Simulation summary

[DFT-PBEsol] Y₂TaNbO₈ [C2, no. 5], -1% (001) biaxial strain: volume = 11.9 Å³/atom
[DFT-PBEsol] Ag₂Cu₃Se₄ [P4̄3m, no. 215]: volume = 21.0 Å³/atom
[DFT-r2SCAN] Rb₃As₅O₉ [P31m, no. 157]: volume = 20.8 Å³/atom
[DFT-PBE] HfSn₃O₈ [Pmmm, no. 47]: volume = 11.3 Å³/atom
[PET-OMAD-S (machine-learned potential)] Zn₂STe [P4̄m2, no. 115], -1.5% (110) biaxial strain: volume = 23.1 Å³/atom
[PET-MAD-S 1.6 (machine-learned potential)] Hf₃Zr₃TiN₇ [I4mm, no. 107], -2.4% (100) biaxial strain: volume = 11.3 Å³/atom
[MACE-MPA-0 (machine-learned potential)] Pb₅C₄Ge [R3m, no. 160]: volume = 21.0 Å³/atom
[DFT-r2SCAN] Sn2CSi5 [Cmm2], -1% uniaxial strain along [100]: volume = 20.4 Å³/atom
[r²SCAN+D3(BJ)] NbHfS₄ [P3̄m1, no. 164]: volume = 20.7 Å³/atom
[PET-OMat-S (machine-learned potential)] Ru5Rh [C2/m], +1.6% biaxial strain in the (001) plane: volume = 14.2 Å³/atom
[DFT-PBE] LuPrSn₆ [P4/mmm, no. 123], +0.8% (001) biaxial strain: volume = 26.5 Å³/atom
[DFT-r2SCAN] ThRh₂ [P6₃/mmc, no. 194]: volume = 18.9 Å³/atom; vs experiment: volume 18.09 Å³/atom (diffraction)
[DFT-PBE] cubic PbTiO3 [Pm-3m]: volume = 12.5 Å³/atom; vs experiment: PbTiO3 (P4mm): volume 12.63 Å³/atom (diffraction)
[DFT-r2SCAN] BaPbZr₂O₆ [I4̄2m, no. 121]: volume = 14.5 Å³/atom
[DFT-PBE] C15 TaCr₂: volume = 13.9 Å³/atom; vs experiment: TaCr2 (P63/mmc): volume 14.11 Å³/atom (diffraction)
[revTPSS] Pb₄SSe₃ [P4/mmm, no. 123]: volume = 28.4 Å³/atom